DFT results

Compound & Space group & System & Theory & Remark & Result & measured \\
\hline
Co3Si & Pm-3m & -0.75% biaxial strain in the (111) plane & GGA-PBEsol & - & magnetic moment 0.26 μB per atom & - \\
orthorhombic Co$_{3}$Al$_{2}$Ge & Cmmm & lattice fixed to that of Co$_{3}$Ga$_{2}$Ge & HSE & - & calculated band gap 0.00 eV & - \\
rhombohedral In$_{2}$Ga$_{3}$N$_{4}$Sb & R3m & - & DFT-LDA & doubtful: it includes the strain energy of another functional's geometry & formation energy -0.21 eV per atom & - \\
tetragonal Hg$_{2}$SnGeAs$_{4}$ & I$\bar{4}$ & - & PBEsol+D3(BJ) & doubtful: it includes the strain energy of another functional's geometry & formation energy 0.07 eV per atom & - \\
Ba2In2O5 & Ima2 & - & MACE-MPA-0 (machine-learned potential) & - & lowest optical phonon at the zone centre (negative if imaginary) 75.04 cm⁻¹ & - \\
orthorhombic WNb$_{2}$Al$_{9}$ & Fmmm & - & GGA-PBEsol & - & volume 15.4 Å³ per atom & - \\
trigonal ZrSiC$_{2}$ & P3m1 & (0001) plane strained biaxially by +2.4%, remaining dimensions unchanged & GGA-PBEsol & - & calculated smallest direct gap 0.998 eV & - \\
wurtzite CdS & - & uniaxial strain ε = +1% along [11$\bar{2}$0] & RS-DDH & - & calculated smallest direct gap 2.258 eV & unstrained CdS (P63mc): band gap = 2.4 eV (bulk) \\
AgIn2SbTe2 & I-4m2 & - & LAK & - & volume 36.9 Å³ per atom & - \\
monoclinic La$_{3}$YSc$_{2}$Se$_{3}$S$_{3}$ & Cm & - & r²SCAN & - & volume 23.4 Å³ per atom & - \\
orthorhombic Hf$_{2}$Mo & Cmcm & uniaxial strain ε = -1% along [010] & r²SCAN & - & volume 19.7 Å³ per atom & - \\
ZrAlC2 & P4/mmm & - & r2SCAN-L & - & formation energy -0.10 eV per atom & - \\
cubic SrCa$_{3}$Se$_{4}$ & Pm$\bar{3}$m & - & PET-OMAD-S (machine-learned potential) & - & shear modulus (Hill average) 31.11 GPa; Young's modulus (Hill average) 77.26 GPa; highest zone-centre vibration of the computed cell 187.8 cm⁻¹; energy of mixing from SrSe and CaSe in the Fm-3m structure 19.72 meV/atom; Poisson's ratio (Hill average) 0.242; longitudinal speed of sound in a polycrystal 4.717 km/s & - \\
monoclinic Sr$_{4}$GeTeI$_{2}$ & P2/m & - & r²SCAN & - & lowest optical phonon at the zone centre (negative if imaginary) 35.67 cm⁻¹ & - \\
α-quartz SiO$_{2}$ & P3$_{2}$21 & +4.5% [1$\bar{1}$00]/[0001] shear strain & r²SCAN & - & calculated smallest direct gap 6.851 eV & unstrained SiO2 (P42/mnm): optical gap = 8.75 eV (single crystal, 290 K, optical absorption threshold) \\
tetragonal SnP & - & - & HSE & - & calculated band gap 0.00 eV & - \\